* PbSiC2 (space group P3m1), Ge substituting for Si (site 3 of 3), 1 in 12: DFT (LDA) (remark: doubtful: it includes the strain energy of another functional's geometry) ΔE_sub 0.85 eV
* ZnSe, (110)-oriented film, thickness ≈ 12 Å, Te substituted for the outermost Se: DFT (PBEsol) theoretical band gap 1.37 eV
* wurtzite CdS (space group P63mc), (11-20) surface, 10.5 Å film: RPBE (remark: doubtful: it includes the strain energy of another functional's geometry) specific surface energy 0.24 J/m2
* Ga2AlN3 (space group #156), S incorporated on the N sublattice (next to 3 Al and 1 Ga), on 1 of 12 sublattice sites: DFT (r2SCAN) theoretical largest gap near E_F 1.900 eV, theoretical electronic gap between occupied and empty levels 0.000 eV [experimental value: Ga2AlN3 (alloy, P63mc): band gap = 4.09 eV (film, photoluminescence peak)]
* HgGeSe2 (space group #31), (100) slab, film thickness 5.9 Å: DFT (PBEsol) average distance from each atom to its closest neighbor 2.419 Å, vertical distance between the film's topmost and bottommost nuclei 4.504 Å, shortest interatomic distance d_min 2.289 Å
* Ga3V3N8 (space group Pm): DFT (PBEsol) a 7.708 Å, lattice parameter b 3.185 Å, lattice constant c 7.961 Å
* ScCd3, (0001)-oriented film, thickness ≈ 10 Å: DFT (r2SCAN) (remark: doubtful) near-Fermi-level density of states (DOS, window half-width ≈ 0.2 eV) 0.571 states/eV per atom
* Cr3Te4 (space group #12), (110) slab, film thickness 3.7 Å: DFT (PBEsol) near-Fermi-level density of states (DOS, window half-width ≈ 0.2 eV) 0.458 states/eV per atom, spin polarisation in the vicinity of the Fermi level 99.97 %, largest local magnetic moment (spin contribution) 3.539 Bohr magnetons
* SnC (space group #186): DFT (PBEsol) a 3.551 Å, lattice constant c 11.61 Å
* HfNi5 (space group F-43m), neutral Ni vacancy (16-fold site), 24-atom cell: DFT (PBEsol) (remark: doubtful) near-Fermi-level density of states (DOS, window half-width ≈ 0.4 eV) 1.048 states/eV per atom
* GaBP2 (space group #156): DFT (PBEsol) (remark: doubtful: the gap is so narrow that the bands may be inverted) harmonic average of the effective mass of holes over crystal directions 0.314 m_0
* rock-salt LuBi (space group Fm-3m), (001) surface, 12.3 Å film: optB86b-vdW (remark: doubtful: it includes the strain energy of another functional's geometry) specific surface energy 0.66 J/m2